Simulation summary

## Ag6AlBi (Pmm2), uniaxial strain ∥ [010]: -0.75%
revPBE results
density of states within about 0.2 eV of the Fermi energy: 0.282 states/eV per atom

## L12 PdCu3 (Pm-3m)
r2SCAN results
density of states within about 0.2 eV of the Fermi energy: 0.335 states/eV per atom

## Pt2GeSi (Pmc21), +2% biaxial strain in the (001) plane
PBE results
density of states within about 0.2 eV of the Fermi energy: 0.260 states/eV per atom

## TiNb (Cmmm), (010) biaxial strain, ε = +3%
SCAN results
density of states within about 0.2 eV of the Fermi energy: 1.748 states/eV per atom
mean Fermi speed: 3.504 10⁵ m/s

## HfSiCN (R3m)
PBEsol results
density of states within about 0.2 eV of the Fermi energy: 0.252 states/eV per atom
mean Fermi speed: 6.599 10⁵ m/s
unscreened plasma energy averaged over polarisation directions: 5.621 eV
ħω_p,ab: 5.660 eV
Drude plasma energy ħω_p along the c axis: 5.542 eV
ρ × λ (directional average): 11.23 10⁻¹⁶ Ω m²

## Ta (Fm-3m)
PBEsol results
density of states within about 0.2 eV of the Fermi energy: 1.202 states/eV per atom
mean Fermi speed: 5.714 10⁵ m/s
E − E_bcc: 260.0 meV atom⁻¹

## Mg2CuTi (P4/mmm), P = 16 GPa
LDA results
density of states within about 0.2 eV of the Fermi energy: 0.911 states/eV per atom
mean Fermi speed: 3.265 10⁵ m/s

## ZrN (P6_3/mmc)
PBE results
density of states within about 0.2 eV of the Fermi energy: 0.275 states/eV per atom
mean Fermi speed: 4.580 10⁵ m/s
unscreened plasma energy averaged over polarisation directions: 5.074 eV
ħω_p,ab: 3.511 eV
Drude plasma energy ħω_p along the c axis: 7.251 eV
ρ × λ (directional average): 12.81 10⁻¹⁶ Ω m²
measured: ZrN (Fm-3m): plasma energy 8.07 eV (at room temperature, by spectroscopic ellipsometry, on an epitaxial film), plasma energy 7.35 eV (film, 295 K, Drude-Lorentz fit to published optical spectra), plasma energy 7.66 eV (film, 295 K, Drude-Lorentz fit to published optical spectra)

## PdSi (Pm-3m)
PBE results
density of states within about 0.2 eV of the Fermi energy: 0.331 states/eV per atom

## C15 CaAl2 (Fd-3m), P = 0.5 GPa
LAK results
density of states within about 0.2 eV of the Fermi energy: 0.395 states/eV per atom

## Pb2ZrNbO6 (P4mm), (001) biaxial strain, ε = +2.4%
PBEsol results
density of states within about 0.2 eV of the Fermi energy: 0.408 states/eV per atom
strain energy: 9.909 meV atom⁻¹
mean in-plane normal stress in the tension-positive convention: 4.735 GPa

## HfNbCr2Mo4 (P4/mmm)
PBEsol results
remark: doubtful: the average over energy may be far from the value at the Fermi level itself, and can even change the other way
density of states within about 0.2 eV of the Fermi energy: 0.680 states/eV per atom

## CaZrNi6B (P4mm)
LAK results
density of states within about 0.2 eV of the Fermi energy: 0.355 states/eV per atom

## Sr2SbTaO6 (P4/mmm), P = 8 GPa
PBEsol results
remark: doubtful: the k-mesh, or the interpolation on it, may be too coarse
density of states within about 0.2 eV of the Fermi energy: 0.188 states/eV per atom

## AuAg2Sn3 (Fmm2), -3% uniaxial strain along [100]
PBE+D3(BJ) results
density of states within about 0.2 eV of the Fermi energy: 0.349 states/eV per atom
strain energy: 5.977 meV atom⁻¹
uniaxial stress (tension positive): -3.004 GPa

## PbTiS3 (Pm-3m), at 6 GPa
WC results
density of states within about 0.2 eV of the Fermi energy: 0.311 states/eV per atom